Simulation summary

| formula | symmetry | system | functional | net magnetization [Bohr magnetons per atom] | measured |
|---|---|---|---|---|---|
| MnVSi$_2$ | F$\bar{4}$3m, #216 | - | LDA | 0.2 | - |
| CoRbF$_6$ | R$\bar{3}$m, #166 | - | LDA | 0.2 | - |
| EuNiZnAl2 | Fmm2 | - | vdW-DF2 | 1.4 | - |
| MgMoCl6 | R-3 | - | PBEsol+SOC | 0.2 | - |
| MnAgCuSiTe$_4$ | I$\bar{4}$, #82 | lattice parameters set to CuAgHgSiTe$_4$ values | PBEsol | 0.6 | - |
| Mn2CoSn | F-43m | - | r²SCAN | 2.2 | saturation moment per atom = 0.745 μB (polycrystal, 5 K, SQUID) |
| Sr2IrRuFe2Sn4 | C222 | - | HSE06 | 0.7 | - |
| FrFeF6 | R-3 | - | HSE06 | 0.4 | - |